Calculated properties

CePd2In (P63/mmc) / PBEsol / a: 4.599 Å / unit cell dimension c: 8.880 Å [experiment: a = 4.627, c = 9.197 Å (diffraction)]
pyrochlore scandium disilicate, Sc-site Cd (Cd_Sc), 1-in-8 replacement / r²SCAN / a: 9.338 Å / ⟨d_NN⟩ (dopant site, 2-fold coordination): 2.138 Å / relative variation of the volume per atom: 1.220 %
Au5In6Sb4 (P1, #1), In-site Pb (Pb_In) (site 5 of 6), 1-in-12 replacement / PBEsol / a: 4.669 Å / cell length b: 8.102 Å / unit cell dimension c: 10.58 Å / ⟨d_NN⟩ (dopant site, 10-fold coordination): 3.186 Å / relative variation of the volume per atom: 0.871 %
hexagonal WC (P-6m2), V substituting for W, 1 in 18 / r²SCAN / a: 2.907 Å / unit cell dimension c: 2.829 Å / ⟨d_NN⟩ (dopant site, 6-fold coordination): 2.185 Å / relative variation of the volume per atom: -0.583 %
trigonal lithium potassium sulfate, Li-site Cd (Cd_Li), 1-in-6 replacement / HSE06 / a: 5.267 Å / unit cell dimension c: 8.626 Å / ⟨d_NN⟩ (dopant site, 4-fold coordination): 2.388 Å / relative variation of the volume per atom: 3.141 %
Si3Ge2Sn (P1) / r²SCAN / a: 4.023 Å / cell length b: 8.071 Å / unit cell dimension c: 9.000 Å
YAuBi2 (C2/m), In substituting for Au, 1 in 8 / PBEsol / a: 6.545 Å / cell length b: 6.546 Å / unit cell dimension c: 10.12 Å / ⟨d_NN⟩ (dopant site, 12-fold coordination): 3.171 Å / relative variation of the volume per atom: 0.894 %
GaTaO4 (Pnc2) / r²SCAN / a: 4.935 Å / cell length b: 4.637 Å / unit cell dimension c: 5.575 Å